Calculated properties

Within PBEsol, FeSi-type GeRu (-1% uniaxial strain along [110]) is found to have a lowest zone-center optical phonon frequency (negative if imaginary) of 117.0 cm⁻¹.

Experimentally, GaP (wurtzite, P63mc) has a band gap of 2.13 eV (nanostructure, 4 K). Within CAM-B3LYP, wurtzite gallium phosphide is found to have a calculated Eg^dir of 4.843 eV.

Within r2SCAN, Co3Fe6Ni (space group Amm2, #38) is found to have an E_f of -0.08 eV/atom.

ordered CsAuSe1.5S0.5 (space group Amm2, #38) was studied in r2SCAN+SOC, where its calculated band-gap energy equals 1.04 eV.

SnBr4 (space group I-42m) was studied in HSE06+BSE, where its binding energy of the lowest zero-momentum exciton equals 1.920 eV and its lowest bright exciton energy equals 2.562 eV.

BeS4Zn3 (space group P3m1, #156) was studied in PET-OMAD-S+D3(BJ) (machine-learned potential), where its bulk modulus equals 86 GPa.

B2NP (space group I-42d, #122) was studied in SOGGA11, where its calculated band-gap energy equals 2.12 eV.

Within LDA, Ti3ZnAl3Si2 (space group P-62m) is found to have a calculated band-gap energy of 0.00 eV.

Within revTPSS, ZrSc2Al9 (space group P-3m1) (remark: doubtful) is found to have a ΔH_mix relative to ScAl3 (Pm-3m) and ZrAl3 (Pm-3m) of -2.86 meV per atom.

Within SCAN, LiZnN (space group F-43m) (+1% uniaxial strain along [111]) is found to have an elastic strain energy of 0.528 meV per atom and a stress along the uniaxial loading direction (positive for tension) of 1.894 GPa.

Br5In2K3 (space group I4/mmm, #139) (+1.12% shear strain between [110] and [001]) was studied in HSE06, where its calculated Eg^dir equals 2.517 eV, its elastic strain energy equals 0.062 meV per atom and its shear stress σs equals 0.047 GPa.

Within r2SCAN, MoTiZn4 (space group P4/mmm, #123) is found to have an ab-plane electron-phonon resistivity at 300 K of 12.23 μΩ-cm, a phonon-limited resistivity along the c axis at 300 K of 36.15 μΩ-cm, an electron-phonon coupling constant λ of 0.262 and a mean free path le of conduction electrons at 300 K of 11.03 nm.